DFT results

| Formula | Symmetry | System | Method | Remark | Result | experiment |
|---|---|---|---|---|---|---|
| pyrite-type platinum pernitride | - | +2.4% biaxial strain in the (001) plane | GW (G₀W₀@r2SCAN) | - | calculated band gap 1.62 eV | - |
| Ga<sub>4</sub>NP<sub>3</sub> | Pmm2 | - | HSE06 hybrid DFT | - | calculated band gap 0.64 eV | - |
| MgLa<sub>2</sub>VO<sub>6</sub> | R-3 | - | r2SCAN meta-GGA | - | lowest optical phonon frequency at Γ (imaginary shown as negative) 48.87 cm^-1 | - |
| distrontium cuprate (Sr<sub>2</sub>CuO<sub>3</sub>) | Immm | -1% uniaxial strain along [001] | r2SCAN meta-GGA | without LO-TO splitting | top zone-centre optical mode 513 cm^-1 | - |
| HfAgNiAl | P6<sub>3</sub>mc | on the lattice of HfPdNiAl | AM05 | - | density of states N(E) averaged over approximately E<sub>F</sub> ± 0.2 eV 0.577 states/eV per atom | - |
| Ge<sub>2</sub>AsPSe<sub>2</sub> | P-1 | - | HSE06+D3(BJ) | - | average volume per atom 22.5 Å³ per atom | - |
| KNaCdSnS4 | I-4 | - | SCAN | - | conduction-band effective mass 0.31 m_e | - |
| HgZn<sub>5</sub>S<sub>6</sub> | C222 | - | optPBE-vdW | - | ΔH<sub>f</sub> -0.79 eV atom⁻¹ | - |
| Mg<sub>3</sub>ZnSe<sub>4</sub> | R-3m | - | DFT (PBEsol) | - | calculated direct band gap 1.240 eV | - |
| MoF3 | R-3c | - | PBE0 | not the ground state | average volume per atom 14.9 Å³ per atom | volume = 14.10 Å³/atom (diffraction) |
| NbPd | Pmma | - | r2SCAN+SOC | - | average volume per atom 16.2 Å³ per atom | - |
| ZrTeS<sub>4</sub> | P2/m | - | rVV10 | without LO-TO splitting | top zone-centre optical mode 302 cm^-1 | - |
| Mg<sub>2</sub>ScZn | F-43m | - | HSE06 hybrid DFT | - | calculated band gap 0.00 eV | - |
| NbZrTa<sub>2</sub>N<sub>4</sub> | Pmm2 | on the lattice of HfZrTa2N4 | DFT (PBEsol) | - | electron-phonon mass enhancement parameter λ 0.366; electron mean free path at room temperature 6.627 nm | - |
| Ba<sub>2</sub>RuAlO<sub>6</sub> | Fm-3m | +1.5% shear strain between [110] and [001] | rev-vdW-DF2 | not the ground state | total magnetic moment per atom 0.29 μB per atom | - |
| CsK<sub>2</sub>InCl<sub>6</sub> | R-3 | - | HSE06 hybrid DFT | - | density 2.539 g/cm³; average nearest-neighbor distance 2.755 Å; cell parameter a 8.076 Å; cell length c 18.71 Å; mean bond length at the K site for 6-fold coordination 3.205 Å; mean bond length at the Cs site for 6-fold coordination 3.456 Å | - |
| Sc2Ru4BCSi2 | Amm2 | on the lattice of Sc2Co4BCSi2 | r2SCAN meta-GGA | - | lowest optical phonon frequency at Γ (imaginary shown as negative) 100.7 cm^-1 | - |
| TiPdIrAu | I-4m2 | - | revTPSS | - | calculated band gap 0.00 eV | - |
| B<sub>2</sub>NP | I-42d | -1% uniaxial strain along [100] | r2SCAN-L | - | total energy per atom referenced to zero strain 1.297 meV atom⁻¹; stress along the uniaxial loading direction (positive for tension) -4.513 GPa | - |
| WMo2 | P-1 | - | HSE06 hybrid DFT | without LO-TO splitting | top zone-centre optical mode 272 cm^-1 | - |
| La<sub>3</sub>YAl<sub>4</sub>S<sub>12</sub> | Pm | - | DFT (PBEsol) | doubtful | conduction-band effective mass 1.17 m_e | - |
| ScTiAu4Al2 | P4/mmm | - | vdW-DF3-opt2 | - | density of states N(E) averaged over approximately E<sub>F</sub> ± 0.2 eV 0.348 states/eV per atom | - |
| Cs3RbAu2AsP | Pm | - | r2SCAN meta-GGA | - | density 5.794 g/cm³; average nearest-neighbor distance 3.035 Å; cell parameter a 6.556 Å; cell parameter along the b axis 6.694 Å; cell length c 6.819 Å; β (conventional cell) 109.5 ° | - |
| Al<sub>2</sub>B<sub>3</sub>N<sub>5</sub> | I-4m2 | - | AK13 | - | calculated direct band gap 4.418 eV | - |